First-principles data

Ta₂GaC MAX phase, Ni_Ga defect, substitution level 1/8 by r2SCAN+rVV10 → D(E) averaged from about 0.4 eV below to about 0.4 eV above EF 0.365 states/eV per atom
CdI2-type cobalt bromide, two-dimensional structure, N = 4 layers by DFT (LDA) → magnetization M 1.00 Bohr magnetons per atom
MgCd₂SSe₂ (space group Cmc2₁), (010) surface plane, 3.6 Å thick by DFT-PBEsol → electron affinity 3.58 eV
FeZn₂ (space group Cmcm), (001) surface plane, 10.5 Å thick by r2SCAN+rVV10 → work function φ 4.69 eV
α-niobium subcarbide (space group Pnma) by v2-sregTM → D(E) averaged from about 0.4 eV below to about 0.4 eV above EF 0.444 states/eV per atom
VNiGe (space group Pnma), (001) surface plane, 14.0 Å thick by DFT-HSE06 → D(E) averaged from about 0.2 eV below to about 0.2 eV above EF 0.478 states/eV per atom
SnGe2SSe2 (space group P3m1), neutral Sn vacancy (next to 6 Se), 36-atom cell by DFT-HSE06 → computed largest energy gap near the Fermi level 0.505 eV, computed HOMO-LUMO energy gap ΔEHL 0.000 eV
FePtCu (space group Imm2), (110) surface plane, 8.6 Å thick by DFT-HSE06 → D(E) averaged from about 0.2 eV below to about 0.2 eV above EF 0.302 states/eV per atom, electron spin polarization in an energy window around EF -19.50 %, highest spin moment of any atom 3.537 Bohr magnetons
tantalum disilicide (TaSi₂) (space group P3₁12), Sn_Si defect, substitution level 1/18 by DFT-r2SCAN → lattice parameter a 4.819 Å, c 6.611 Å, average bond length at the dopant site (14 nearest neighbors) 2.914 Å, change in cell volume per atom 2.430 %
Ba₂YbReO₆ (space group Fm-3m), As_O defect, substitution level 1/24 by DFT-r2SCAN (remark: doubtful: the run may have ended in a false, metastable or unconverged electronic or spin state) → D(E) averaged from about 0.4 eV below to about 0.4 eV above EF 1.008 states/eV per atom
HfNb₂Ga₂ (space group P4/mbm) by PET-OMAD-S (machine-learned potential) → stiffness matrix element C44 94.14 GPa, Poisson's ratio (Voigt–Reuss–Hill average) 0.249, polycrystalline longitudinal elastic wave velocity vl 5.100 km s⁻¹, polycrystalline shear wave velocity 2.949 km s⁻¹, θD from the mean sound velocity 378.3 K
SrCO3 (space group Imm2), B substituting for C, 1 in 8 by DFT-HSE06 → computed largest energy gap near the Fermi level 4.481 eV, computed HOMO-LUMO energy gap ΔEHL 1.740 eV, total magnetic moment per cell 1 Bohr magnetons, highest spin moment of any atom 0.460 Bohr magnetons
Ti₆CBi₂ (space group I4/mmm) by DFT-r2SCAN (remark: doubtful: the average over energy may be far from the value at the Fermi level itself, and can even change the other way) → D(E) averaged from about 0.2 eV below to about 0.2 eV above EF 0.944 states/eV per atom
ytterbium niobate (YbNbO₄) (space group I4₁/amd) by DFT-PBEsol (remark: 4f levels left out) → computed electronic band gap 4.04 eV; vs experiment: YbNbO4 (monoclinic fergusonite, C2/c): band gap 4.9 eV (powder, UV-vis diffuse reflectance)
Mg₃Y₃AuCu₂ (space group P-62m), (10-10) surface plane, 6.4 Å thick by DFT-r2SCAN → work function φ 2.97 eV
USbTe (space group P4/nmm), V_U (q = 0) defect, 24-site supercell by PBEsol+SOC (remark: doubtful) → total magnetic moment per cell 12.29 Bohr magnetons
tetragonal BaTiO3 (space group P4mm), neutral O vacancy (next to 2 Ti), 30-atom cell by DFT-PBEsol (remark: doubtful: the cell, or its vacuum, may be too small for this result) → average outward displacement of the defect's nearest neighbors 0.097 Å, largest displacement magnitude among host-lattice atoms 0.141 Å
ZrAuIn2 (space group P4/mmm) by DFT-r2SCAN → average volume per atom 20.6 Å^3/atom
Mg₂CdZnTe₄ (space group I-42m), Sb_Cd defect, substitution level 1/4 by revTPSS (remark: doubtful) → total magnetic moment per cell 0.487 Bohr magnetons, highest spin moment of any atom 0.127 Bohr magnetons
HfZrNi₂Ge₂ (space group Pmn2₁) by SOGGA (remark: doubtful: it includes the strain energy of another functional's geometry) → heat of formation -0.87 eV per atom
RbKMnF6 (space group F-43m) by SevenNet-l3i5+D3(BJ) (machine-learned potential) → average volume per atom 16.7 Å^3/atom
Y₂LuScO₆ (space group P2₁/c), (001) surface plane, 8.6 Å thick by HSE03 (remark: doubtful: it includes the strain energy of another functional's geometry) → specific surface energy 1.31 J m⁻²
Y4Al2O (space group I4/mmm), (100) surface, 4.5 Å film by DFT-PBEsol → D(E) averaged from about 0.2 eV below to about 0.2 eV above EF 0.876 states/eV per atom
Zn₂ZrF₈ (space group C2/m), (001) surface plane, 8.5 Å thick by WC → electron affinity 3.09 eV
Co₄Pd (space group R-3m), (11-20) surface plane, 6.3 Å thick by SevenNet-l3i5 (machine-learned potential) → specific surface energy 2.32 J m⁻²
Sr4PdZn3 (space group Pmm2), Al substituting for Zn (site 3 of 3), 1 in 12 by DFT-PBEsol → substitutional energy 0.13 eV
RuPt₁₂Pd₃ (space group P4/mmm) by DFT-HSE06 → D(E) averaged from about 0.4 eV below to about 0.4 eV above EF 1.062 states/eV per atom
TlHCl₂ (space group P2₁/m), two-dimensional structure, 1L by r2SCAN+rVV10 → cleavage energy Ecl 0.14 J m⁻²
TiTa₂NbC₄ (space group P4mm), (110) surface plane, 11.0 Å thick by DFT-HSE06 (remark: doubtful: it includes the strain energy of another functional's geometry) → specific surface energy 1.75 J m⁻²
As4Se3 (space group R-3m), Bi substituting for Se (6-fold site), 1 in 21 by DFT (LDA) → computed HOMO-LUMO energy gap ΔEHL 0.000 eV
SrPb2O2Cl2 (space group C2/m), neutral Sr vacancy, 28-atom cell, from the pure elements by MACE-MPA-0 (machine-learned potential) (remark: doubtful: it includes the strain energy of another functional's geometry) → formation enthalpy 6.23 eV
Ni₃GeSe₄ (space group I-42m) by DFT-PBEsol → D(E) averaged from about 0.4 eV below to about 0.4 eV above EF 0.747 states/eV per atom